NbRh (P4/mmm, No. 123), +0.8% biaxial strain parallel to (100) by SevenNet-l3i5 (machine-learned potential) -> volume 16.2 Å³/atom; vs experiment: unstrained NbRh (P4/mmm): volume 15.38 Å³/atom (diffraction)